DFT results

Task: estimate the r2SCAN result for Mg3Cd3Se4Te2 in P3m1.
Answer: CBM effective mass 0.15 m_0

Q: What does r2SCAN give for chromium dinitride in No. 187?
A: The B_0 is 352 GPa.
In the lab, CrN2 (P63/mmc) shows a bulk modulus of 286 GPa (in situ high-pressure X-ray diffraction).